Computed values

Q: What does PBEsol give for CaCu2O3 [Cmmm, #65]?
A: The volume is 12 Å³ per atom.

As measured, FeTe2 (Pnnm) at ambient pressure has a volume of 21.44 Å³/atom (diffraction).
Q: What does MS2 give for frohbergite (iron ditelluride) (at a pressure of 4.5 GPa)?
A: The volume is 20 Å³ per atom.

Task: estimate the HSE06 result for Al3Ga3P2Sb4 [P3m1, #156] ([11-20] axis strained uniaxially by -0.75%).
Answer: volume 26 Å³ per atom

When CaMgAsO4F (C2/c) is measured, the volume is 12.11 Å³/atom (diffraction).
Task: estimate the r2SCAN result for CaMgAsO4F [C2/c].
Answer: volume 12 Å³ per atom

Q: What does r2SCAN give for O5Sr2W [C2/c, #15] (+1.2% isotropic strain within the (001) plane)?
A: The volume is 15 Å³ per atom.

Q: What does r²SCAN+D3(BJ) give for Au4H4S3Se [Cm, #8] (-0.8% isotropic strain within the (100) plane)?
A: The volume is 19 Å³ per atom.

Task: estimate the vdW-DF3-opt2 result for Ru2NiAl3 [P-3m1].
Answer: volume 13 Å³ per atom

Task: estimate the LDA result for Pd3Zn [Pm-3m, #221] (+1.5% isotropic strain within the (001) plane).
Answer: volume 14 Å³ per atom

Task: estimate the PBEsol result for TiSiC2 [R3m] (+2% biaxial strain in the (0001) plane).
Answer: volume 12 Å³ per atom

Q: What does rigid-ion Morse (force field) give for LiNbO3-type zinc metagermanate [R3c, #161]?
A: The volume is 9 Å³ per atom.

Q: What does HISS give for Ge2MgSc [P4/mmm, #123]?
A: The volume is 18 Å³ per atom.

Q: What does PBEsol give for Al2AsSb [Pmn21] (at 4.5 GPa)?
A: The volume is 24 Å³ per atom.

Task: estimate the r2SCAN result for Al4Co [I4/mmm, #139].
Answer: volume 14 Å³ per atom

Q: What does r2SCAN give for CHfNTa [Pmma, #51]?
A: The volume is 11 Å³ per atom.

Q: What does r2SCAN give for ordered Ba0.5Sr2.5SiO5 [Fmm2, #42] (-2.4% isotropic strain within the (001) plane)?
A: The volume is 14 Å³ per atom.

Task: estimate the BEEF-vdW result for Si3C [R-3m].
Answer: volume 15 Å³ per atom